rhombohedral KNbO3, at 6 GPa by r2SCAN+rVV10 → me* 0.56 m₀
cubic BaF2 in Fm-3m, No. 225, at 7.5 GPa by PBEsol+D3(BJ) → me* 0.47 m₀
BiLi2Na in Fm-3m, No. 225, on the lattice of NaLi2Sb by r²SCAN → me* 0.27 m₀
wurtzite BN by r2SCAN+D3(BJ) → me* 0.40 m₀
zinc-blende CdSe in F-43m, -0.8% uniaxial strain along [001] by rSCAN → me* 0.09 m₀; vs experiment: CdSe (F-43m): electron mass 0.119 m_e (film, doped, 10.5 nm, 4.2 K, cyclotron resonance)
zinc-blende OZn, at 10 GPa by GGA-PBEsol → me* 0.13 m₀; vs experiment: OZn (hexagonal, P63mc) at ambient pressure: electron mass 0.27 m_e (300 K)
InP, -2.25% uniaxial strain along [001], other dimensions held by GGA-PBE → me* 0.06 m₀; vs experiment: unstrained InP (zincblende, F-43m): electron mass 0.08 m_e (298 K)
BiKS2 in R-3m, No. 166, on the lattice of TlBiS2 by DFT-LDA → me* 0.22 m₀
ZnTe in F-43m, at 0.5 GPa by GGA-PBEsol → me* 0.09 m₀; vs experiment: ZnTe (F-43m) at ambient pressure: electron mass 0.13 m_e
C2SiZr in P3m1, No. 156 by WC → me* 0.24 m₀
N2SZr2 in P-3m1, No. 164 by GGA-PBE → me* 0.43 m₀
zinc-blende BeS in F-43m, No. 216 by WC → me* 0.36 m₀